First-principles data

With HSE06, we obtain for Ba2AlTaO6 (Fm-3m) (temperature: 300) a lattice thermal conductivity in its best direction at 300 K by the Boltzmann equation in HSE06 of 8.16 W/(m K), a mean lattice thermal conductivity with one isotope of each element at 300 K by the Boltzmann equation in HSE06 of 8.20 W/(m K), a share of the heat-carrying phonons' scattering that is by four-phonon collisions at 300 K by the Boltzmann equation in HSE06 of 4.5 %, a free path beyond which half of the heat is carried at 300 K by the Boltzmann equation in HSE06 of 43.3 nm, a lattice thermal conductivity along a at 300 K by the Boltzmann equation in HSE06 of 8.16 W/(m K) and a lattice thermal conductivity along b at 300 K by the Boltzmann equation in HSE06 of 8.16 W/(m K).
With HSE06, we obtain for tetragonal CuZnO$_2$ (P4$_2$/mmc) (temperature: 300) (remark: without scattering by spins) a lattice thermal conductivity in its best direction at 300 K by the Boltzmann equation in HSE06 of 40.47 W/(m K), a mean lattice thermal conductivity with one isotope of each element at 300 K by the Boltzmann equation in HSE06 of 33.99 W/(m K), a lattice thermal conductivity along a at 300 K by the Boltzmann equation in HSE06 of 40.47 W/(m K), a lattice thermal conductivity along b at 300 K by the Boltzmann equation in HSE06 of 40.47 W/(m K) and a lattice thermal conductivity along c at 300 K by the Boltzmann equation in HSE06 of 15.51 W/(m K).
Calculations on trigonal GaAlN$_2$ (P3m1) (temperature: 300) with HSE06 yield a lattice thermal conductivity in its best direction at 300 K by the Boltzmann equation in HSE06 of 217.24 W/(m K), a mean lattice thermal conductivity with one isotope of each element at 300 K by the Boltzmann equation in HSE06 of 205.21 W/(m K), a share of the heat-carrying phonons' scattering that is by four-phonon collisions at 300 K by the Boltzmann equation in HSE06 of 2.5 %, a free path beyond which half of the heat is carried at 300 K by the Boltzmann equation in HSE06 of 554.1 nm, a lattice thermal conductivity along a at 300 K by the Boltzmann equation in HSE06 of 217.24 W/(m K) and a lattice thermal conductivity along b at 300 K by the Boltzmann equation in HSE06 of 217.24 W/(m K).
Calculations on monoclinic Al$_4$Ge$_3$O$_{12}$ (C2/m) (temperature: 300) with HSE06 yield a lattice thermal conductivity in its best direction at 300 K by the Boltzmann equation in HSE06 of 37.57 W/(m K), a mean lattice thermal conductivity with one isotope of each element at 300 K by the Boltzmann equation in HSE06 of 24.08 W/(m K), a share of the heat-carrying phonons' scattering that is by four-phonon collisions at 300 K by the Boltzmann equation in HSE06 of 2.4 %, a free path beyond which half of the heat is carried at 300 K by the Boltzmann equation in HSE06 of 62.1 nm, a lattice thermal conductivity along a at 300 K by the Boltzmann equation in HSE06 of 17.11 W/(m K) and a lattice thermal conductivity along b at 300 K by the Boltzmann equation in HSE06 of 37.57 W/(m K).
Calculations on HgBe5I12 (C2) (temperature: 300) with HSE06 yield a lattice thermal conductivity in its best direction at 300 K by the Boltzmann equation in HSE06 of 0.37 W/(m K), a mean lattice thermal conductivity with one isotope of each element at 300 K by the Boltzmann equation in HSE06 of 0.27 W/(m K), a share of the heat-carrying phonons' scattering that is by four-phonon collisions at 300 K by the Boltzmann equation in HSE06 of 41.0 %, a free path beyond which half of the heat is carried at 300 K by the Boltzmann equation in HSE06 of 12.2 nm, a lattice thermal conductivity along a at 300 K by the Boltzmann equation in HSE06 of 0.37 W/(m K) and a lattice thermal conductivity along b at 300 K by the Boltzmann equation in HSE06 of 0.21 W/(m K).
With HSE06, we obtain for double perovskite Sr2AlTaO6 (Fm-3m) (temperature: 300) a lattice thermal conductivity in its best direction at 300 K by the Boltzmann equation in HSE06 of 9.11 W/(m K), a mean lattice thermal conductivity with one isotope of each element at 300 K by the Boltzmann equation in HSE06 of 9.15 W/(m K), a share of the heat-carrying phonons' scattering that is by four-phonon collisions at 300 K by the Boltzmann equation in HSE06 of 15.9 %, a free path beyond which half of the heat is carried at 300 K by the Boltzmann equation in HSE06 of 7.0 nm, a lattice thermal conductivity along a at 300 K by the Boltzmann equation in HSE06 of 9.11 W/(m K) and a lattice thermal conductivity along b at 300 K by the Boltzmann equation in HSE06 of 9.11 W/(m K).
With HSE06, we obtain for rhombohedral FeAl$_3$O$_6$ (R3) (temperature: 300) (remark: without scattering by spins) a lattice thermal conductivity in its best direction at 300 K by the Boltzmann equation in HSE06 of 18.27 W/(m K), a mean lattice thermal conductivity with one isotope of each element at 300 K by the Boltzmann equation in HSE06 of 18.02 W/(m K), a lattice thermal conductivity along a at 300 K by the Boltzmann equation in HSE06 of 17.83 W/(m K), a lattice thermal conductivity along b at 300 K by the Boltzmann equation in HSE06 of 17.83 W/(m K) and a lattice thermal conductivity along c at 300 K by the Boltzmann equation in HSE06 of 18.27 W/(m K).
With HSE06, we obtain for Mg3Sb2 (P-3m1) (temperature: 300) a lattice thermal conductivity in its best direction at 300 K by the Boltzmann equation in HSE06 of 1.42 W/(m K), a mean lattice thermal conductivity with one isotope of each element at 300 K by the Boltzmann equation in HSE06 of 1.38 W/(m K), a share of the heat-carrying phonons' scattering that is by four-phonon collisions at 300 K by the Boltzmann equation in HSE06 of 16.3 %, a free path beyond which half of the heat is carried at 300 K by the Boltzmann equation in HSE06 of 6.4 nm, a lattice thermal conductivity along a at 300 K by the Boltzmann equation in HSE06 of 1.34 W/(m K) and a lattice thermal conductivity along b at 300 K by the Boltzmann equation in HSE06 of 1.34 W/(m K). When it is measured, the thermal conductivity is 1.55 W/(m K) (single crystal, in the basal plane, steady state below 300 K).
Calculations on CuSiO3 (Pnma) (temperature: 300) with HSE06 (remark: without scattering by spins) yield a lattice thermal conductivity in its best direction at 300 K by the Boltzmann equation in HSE06 of 20.69 W/(m K), a mean lattice thermal conductivity with one isotope of each element at 300 K by the Boltzmann equation in HSE06 of 13.78 W/(m K), a lattice thermal conductivity along a at 300 K by the Boltzmann equation in HSE06 of 20.69 W/(m K), a lattice thermal conductivity along b at 300 K by the Boltzmann equation in HSE06 of 10.12 W/(m K) and a lattice thermal conductivity along c at 300 K by the Boltzmann equation in HSE06 of 9.79 W/(m K).
Calculations on 3R-CuRhO$_2$ (temperature: 300) with HSE06 yield a lattice thermal conductivity in its best direction at 300 K by the Boltzmann equation in HSE06 of 116.50 W/(m K), a mean lattice thermal conductivity with one isotope of each element at 300 K by the Boltzmann equation in HSE06 of 115.04 W/(m K), a share of the heat-carrying phonons' scattering that is by four-phonon collisions at 300 K by the Boltzmann equation in HSE06 of 12.5 %, a free path beyond which half of the heat is carried at 300 K by the Boltzmann equation in HSE06 of 145.9 nm, a lattice thermal conductivity along a at 300 K by the Boltzmann equation in HSE06 of 116.50 W/(m K) and a lattice thermal conductivity along b at 300 K by the Boltzmann equation in HSE06 of 116.50 W/(m K).
Calculations on monoclinic BeAl$_4$S$_7$ (C2) (temperature: 300) with HSE06 yield a lattice thermal conductivity in its best direction at 300 K by the Boltzmann equation in HSE06 of 17.32 W/(m K), a mean lattice thermal conductivity with one isotope of each element at 300 K by the Boltzmann equation in HSE06 of 16.25 W/(m K), a share of the heat-carrying phonons' scattering that is by four-phonon collisions at 300 K by the Boltzmann equation in HSE06 of 7.0 %, a free path beyond which half of the heat is carried at 300 K by the Boltzmann equation in HSE06 of 139.8 nm, a lattice thermal conductivity along a at 300 K by the Boltzmann equation in HSE06 of 16.92 W/(m K) and a lattice thermal conductivity along b at 300 K by the Boltzmann equation in HSE06 of 14.56 W/(m K).
Calculations on Be5PtTe6 (P42/mmc) (temperature: 300) with HSE06 yield a lattice thermal conductivity in its best direction at 300 K by the Boltzmann equation in HSE06 of 37.49 W/(m K), a mean lattice thermal conductivity with one isotope of each element at 300 K by the Boltzmann equation in HSE06 of 36.73 W/(m K), a share of the heat-carrying phonons' scattering that is by four-phonon collisions at 300 K by the Boltzmann equation in HSE06 of 7.0 %, a free path beyond which half of the heat is carried at 300 K by the Boltzmann equation in HSE06 of 115.6 nm, a lattice thermal conductivity along a at 300 K by the Boltzmann equation in HSE06 of 37.49 W/(m K) and a lattice thermal conductivity along b at 300 K by the Boltzmann equation in HSE06 of 37.49 W/(m K).
Calculations on Na2ZnSn4Ge (Cc) (temperature: 300) with HSE06 yield a lattice thermal conductivity in its best direction at 300 K by the Boltzmann equation in HSE06 of 0.92 W/(m K), a mean lattice thermal conductivity with one isotope of each element at 300 K by the Boltzmann equation in HSE06 of 0.89 W/(m K), a share of the heat-carrying phonons' scattering that is by four-phonon collisions in HSE06 at 300 K of 16 %, a free path beyond which half of the heat is carried at 300 K by the Boltzmann equation in HSE06 of 29.3 nm, a lattice thermal conductivity along a at 300 K by the Boltzmann equation in HSE06 of 0.92 W/(m K) and a lattice thermal conductivity along b at 300 K by the Boltzmann equation in HSE06 of 0.92 W/(m K).
Calculations on Sn2GeO6 (P42/mnm) (temperature: 300) with HSE06 yield a lattice thermal conductivity in its best direction at 300 K by the Boltzmann equation in HSE06 of 32.99 W/(m K), a mean lattice thermal conductivity with one isotope of each element at 300 K by the Boltzmann equation in HSE06 of 30.50 W/(m K), a share of the heat-carrying phonons' scattering that is by four-phonon collisions at 300 K by the Boltzmann equation in HSE06 of 2.9 %, a free path beyond which half of the heat is carried at 300 K by the Boltzmann equation in HSE06 of 82.2 nm, a lattice thermal conductivity along a at 300 K by the Boltzmann equation in HSE06 of 27.22 W/(m K) and a lattice thermal conductivity along b at 300 K by the Boltzmann equation in HSE06 of 27.22 W/(m K).
Calculations on tetragonal CuIn$_2$PS$_2$ (I-4m2) (temperature: 300) with HSE06 yield a lattice thermal conductivity in its best direction at 300 K by the Boltzmann equation in HSE06 of 8.94 W/(m K), a mean lattice thermal conductivity with one isotope of each element at 300 K by the Boltzmann equation in HSE06 of 8.43 W/(m K), a share of the heat-carrying phonons' scattering that is by four-phonon collisions in HSE06 at 300 K of 20 %, a free path beyond which half of the heat is carried at 300 K by the Boltzmann equation in HSE06 of 233.1 nm, a lattice thermal conductivity along a at 300 K by the Boltzmann equation in HSE06 of 8.94 W/(m K) and a lattice thermal conductivity along b at 300 K by the Boltzmann equation in HSE06 of 8.94 W/(m K).
With HSE06, we obtain for tetragonal TiOS (I4/m) (temperature: 300) a lattice thermal conductivity in its best direction at 300 K by the Boltzmann equation in HSE06 of 4.96 W/(m K), a mean lattice thermal conductivity with one isotope of each element at 300 K by the Boltzmann equation in HSE06 of 3.28 W/(m K), a share of the heat-carrying phonons' scattering that is by four-phonon collisions at 300 K by the Boltzmann equation in HSE06 of 11.0 %, a free path beyond which half of the heat is carried at 300 K by the Boltzmann equation in HSE06 of 17.5 nm, a lattice thermal conductivity along a at 300 K by the Boltzmann equation in HSE06 of 2.43 W/(m K) and a lattice thermal conductivity along b at 300 K by the Boltzmann equation in HSE06 of 2.43 W/(m K).
Calculations on CaFe2O4-type CaCo$_2$O$_4$ (temperature: 300) with HSE06 yield a lattice thermal conductivity in its best direction at 300 K by the Boltzmann equation in HSE06 of 52.04 W/(m K), a mean lattice thermal conductivity with one isotope of each element at 300 K by the Boltzmann equation in HSE06 of 30.30 W/(m K), a share of the heat-carrying phonons' scattering that is by four-phonon collisions at 300 K by the Boltzmann equation in HSE06 of 2.4 %, a free path beyond which half of the heat is carried at 300 K by the Boltzmann equation in HSE06 of 59.0 nm, a lattice thermal conductivity along a at 300 K by the Boltzmann equation in HSE06 of 18.30 W/(m K) and a lattice thermal conductivity along b at 300 K by the Boltzmann equation in HSE06 of 52.04 W/(m K).
With HSE06, we obtain for A-La$_2$O$_3$ (temperature: 300) a lattice thermal conductivity in its best direction at 300 K by the Boltzmann equation in HSE06 of 3.36 W/(m K), a mean lattice thermal conductivity with one isotope of each element at 300 K by the Boltzmann equation in HSE06 of 3.27 W/(m K), a share of the heat-carrying phonons' scattering that is by four-phonon collisions at 300 K by the Boltzmann equation in HSE06 of 20.1 %, a free path beyond which half of the heat is carried at 300 K by the Boltzmann equation in HSE06 of 7.8 nm, a lattice thermal conductivity along a at 300 K by the Boltzmann equation in HSE06 of 3.36 W/(m K) and a lattice thermal conductivity along b at 300 K by the Boltzmann equation in HSE06 of 3.36 W/(m K).
With HSE06, we obtain for rhombohedral Ba$_3$Tm$_2$Lu$_2$O$_9$ (R3) (temperature: 300) a lattice thermal conductivity in its best direction at 300 K by the Boltzmann equation in HSE06 of 1.74 W/(m K), a mean lattice thermal conductivity with one isotope of each element at 300 K by the Boltzmann equation in HSE06 of 1.45 W/(m K), a share of the heat-carrying phonons' scattering that is by four-phonon collisions at 300 K by the Boltzmann equation in HSE06 of 9.9 %, a free path beyond which half of the heat is carried at 300 K by the Boltzmann equation in HSE06 of 5.7 nm, a lattice thermal conductivity along a at 300 K by the Boltzmann equation in HSE06 of 1.30 W/(m K) and a lattice thermal conductivity along b at 300 K by the Boltzmann equation in HSE06 of 1.30 W/(m K).
With HSE06, we obtain for triclinic Sn$_4$WO$_{11}$ (P-1) (temperature: 300) a lattice thermal conductivity in its best direction at 300 K by the Boltzmann equation in HSE06 of 17.32 W/(m K), a mean lattice thermal conductivity with one isotope of each element at 300 K by the Boltzmann equation in HSE06 of 14.27 W/(m K), a share of the heat-carrying phonons' scattering that is by four-phonon collisions at 300 K by the Boltzmann equation in HSE06 of 2.6 %, a free path beyond which half of the heat is carried at 300 K by the Boltzmann equation in HSE06 of 90.0 nm, a lattice thermal conductivity along a at 300 K by the Boltzmann equation in HSE06 of 9.52 W/(m K) and a lattice thermal conductivity along b at 300 K by the Boltzmann equation in HSE06 of 15.52 W/(m K).
Calculations on monoclinic Rb$_3$Ca$_2$VMo$_2$O$_{12}$ (Cc) with HSE06 yield a lattice thermal conductivity in its best direction at 300 K by the Boltzmann equation in HSE06 of 0.88 W/(m K).
Calculations on zinc-blende ZnS (F-43m) (temperature: 300) with HSE06 yield a lattice thermal conductivity in its best direction at 300 K by the Boltzmann equation in HSE06 of 35.37 W/(m K), a mean lattice thermal conductivity with one isotope of each element at 300 K by the Boltzmann equation in HSE06 of 39.42 W/(m K), a share of the heat-carrying phonons' scattering that is by four-phonon collisions at 300 K by the Boltzmann equation in HSE06 of 17.6 %, a free path beyond which half of the heat is carried at 300 K by the Boltzmann equation in HSE06 of 305.0 nm, a lattice thermal conductivity along a at 300 K by the Boltzmann equation in HSE06 of 35.37 W/(m K) and a lattice thermal conductivity along b at 300 K by the Boltzmann equation in HSE06 of 35.37 W/(m K). Measurements on it find a thermal conductivity of 27 W/(m K) (cubic, single crystal, undoped).
Calculations on rhombohedral Ba$_3$Lu$_2$Y$_2$O$_9$ (R3) (temperature: 300) with HSE06 yield a lattice thermal conductivity in its best direction at 300 K by the Boltzmann equation in HSE06 of 1.72 W/(m K), a mean lattice thermal conductivity with one isotope of each element at 300 K by the Boltzmann equation in HSE06 of 1.60 W/(m K), a share of the heat-carrying phonons' scattering that is by four-phonon collisions at 300 K by the Boltzmann equation in HSE06 of 9.3 %, a free path beyond which half of the heat is carried at 300 K by the Boltzmann equation in HSE06 of 17.5 nm, a lattice thermal conductivity along a at 300 K by the Boltzmann equation in HSE06 of 1.54 W/(m K) and a lattice thermal conductivity along b at 300 K by the Boltzmann equation in HSE06 of 1.54 W/(m K).
Calculations on rhombohedral LaCuO$_3$ (R-3c) (temperature: 300) with HSE06 (remark: without scattering by spins) yield a lattice thermal conductivity in its best direction at 300 K by the Boltzmann equation in HSE06 of 3.15 W/(m K), a mean lattice thermal conductivity with one isotope of each element at 300 K by the Boltzmann equation in HSE06 of 2.72 W/(m K), a lattice thermal conductivity along a at 300 K by the Boltzmann equation in HSE06 of 2.48 W/(m K), a lattice thermal conductivity along b at 300 K by the Boltzmann equation in HSE06 of 2.48 W/(m K) and a lattice thermal conductivity along c at 300 K by the Boltzmann equation in HSE06 of 3.15 W/(m K).
Calculations on Si3As4 (C2/m) (temperature: 300) with HSE06 yield a lattice thermal conductivity in its best direction at 300 K by the Boltzmann equation in HSE06 of 42.04 W/(m K), a mean lattice thermal conductivity with one isotope of each element at 300 K by the Boltzmann equation in HSE06 of 19.58 W/(m K), a share of the heat-carrying phonons' scattering that is by four-phonon collisions at 300 K by the Boltzmann equation in HSE06 of 7.3 %, a free path beyond which half of the heat is carried at 300 K by the Boltzmann equation in HSE06 of 148.1 nm, a lattice thermal conductivity along a at 300 K by the Boltzmann equation in HSE06 of 5.63 W/(m K) and a lattice thermal conductivity along b at 300 K by the Boltzmann equation in HSE06 of 42.04 W/(m K).
With HSE06, we obtain for orthorhombic AgCdVO$_4$ (Pnma) a lattice thermal conductivity in its best direction at 300 K by the Boltzmann equation in HSE06 of 1.34 W/(m K).
With HSE06, we obtain for rhombohedral Mg$_3$BeS$_4$ (R3m) a lattice thermal conductivity in its best direction at 300 K by the Boltzmann equation in HSE06 of 2.49 W/(m K).
Calculations on tetragonal Hg$_2$Ga$_4$GeSiP$_8$ (P-42m) with HSE06 yield a lattice thermal conductivity in its best direction at 300 K by the Boltzmann equation in HSE06 of 14.77 W/(m K) and a share of the lattice thermal conductivity in HSE06 at 300 K that is left in grains of 50 nm of 28 %.
Calculations on trigonal HfSi$_2$As$_2$S$_2$ (P-3m1) (temperature: 300) with HSE06+D3 yield a lattice thermal conductivity in its best direction at 300 K by the Boltzmann equation in HSE06 of 37.66 W/(m K), a mean lattice thermal conductivity with one isotope of each element at 300 K by the Boltzmann equation in HSE06 of 26.25 W/(m K), a share of the heat-carrying phonons' scattering that is by four-phonon collisions at 300 K by the Boltzmann equation in HSE06 of 9.4 %, a free path beyond which half of the heat is carried at 300 K by the Boltzmann equation in HSE06 of 110.2 nm, a lattice thermal conductivity along a at 300 K by the Boltzmann equation in HSE06 of 37.66 W/(m K) and a lattice thermal conductivity along b at 300 K by the Boltzmann equation in HSE06 of 37.66 W/(m K).
Calculations on tetragonal InAl$_4$N$_5$ (I-4m2) (temperature: 300) with HSE06 yield a lattice thermal conductivity in its best direction at 300 K by the Boltzmann equation in HSE06 of 130.66 W/(m K), a mean lattice thermal conductivity with one isotope of each element at 300 K by the Boltzmann equation in HSE06 of 101.61 W/(m K), a share of the heat-carrying phonons' scattering that is by four-phonon collisions at 300 K by the Boltzmann equation in HSE06 of 3.0 %, a free path beyond which half of the heat is carried at 300 K by the Boltzmann equation in HSE06 of 129.0 nm, a lattice thermal conductivity along a at 300 K by the Boltzmann equation in HSE06 of 130.66 W/(m K) and a lattice thermal conductivity along b at 300 K by the Boltzmann equation in HSE06 of 130.66 W/(m K).
With HSE06, we obtain for Lu2IBr5 (C2) (temperature: 300) a lattice thermal conductivity in its best direction at 300 K by the Boltzmann equation in HSE06 of 0.67 W/(m K), a mean lattice thermal conductivity with one isotope of each element at 300 K by the Boltzmann equation in HSE06 of 0.61 W/(m K), a share of the heat-carrying phonons' scattering that is by four-phonon collisions at 300 K by the Boltzmann equation in HSE06 of 23.8 %, a free path beyond which half of the heat is carried at 300 K by the Boltzmann equation in HSE06 of 33.9 nm, a lattice thermal conductivity along a at 300 K by the Boltzmann equation in HSE06 of 0.62 W/(m K) and a lattice thermal conductivity along b at 300 K by the Boltzmann equation in HSE06 of 0.58 W/(m K).
With HSE06, we obtain for cubic IrPS (P2$_1$3) (temperature: 300) a lattice thermal conductivity in its best direction at 300 K by the Boltzmann equation in HSE06 of 69.74 W/(m K), a mean lattice thermal conductivity with one isotope of each element at 300 K by the Boltzmann equation in HSE06 of 72.13 W/(m K), a share of the heat-carrying phonons' scattering that is by four-phonon collisions at 300 K by the Boltzmann equation in HSE06 of 2.1 %, a free path beyond which half of the heat is carried at 300 K by the Boltzmann equation in HSE06 of 279.6 nm, a lattice thermal conductivity along a at 300 K by the Boltzmann equation in HSE06 of 69.74 W/(m K) and a lattice thermal conductivity along b at 300 K by the Boltzmann equation in HSE06 of 69.74 W/(m K).